{"compound": "C4H4FN3O", "space_group": "P2_1/c", "system": "at p = 4 GPa", "method": "HSE06+D3", "cell volume per atom [Å³ per atom]": 8, "measured": "C4H4FN3O (P21/c) at ambient pressure: volume = 9.46 Å³/atom (150 K, diffraction)"}
{"compound": "Li2PbSn", "space_group": "F-43m", "method": "MS0", "cell volume per atom [Å³ per atom]": 23}
{"compound": "SnTa", "space_group": "F-43m", "method": "DFT (r2SCAN)", "cell volume per atom [Å³ per atom]": 31}
{"compound": "PtSiTi", "space_group": "P-62m", "method": "r²SCAN+rVV10", "cell volume per atom [Å³ per atom]": 15}
{"compound": "fcc Ar", "space_group": "Fm-3m", "method": "HSE06+D3", "cell volume per atom [Å³ per atom]": 43}
{"compound": "I4Li2Pb", "space_group": "Imma", "method": "hybrid DFT (HSE06)", "cell volume per atom [Å³ per atom]": 36}
{"compound": "AlMg2Ni2", "space_group": "Immm", "method": "MACE-MPA-0 (machine-learned potential)", "cell volume per atom [Å³ per atom]": 16}
{"compound": "Ni4Y3Zn2", "space_group": "C2/m", "method": "MACE-MPA-0 (machine-learned potential)", "cell volume per atom [Å³ per atom]": 18}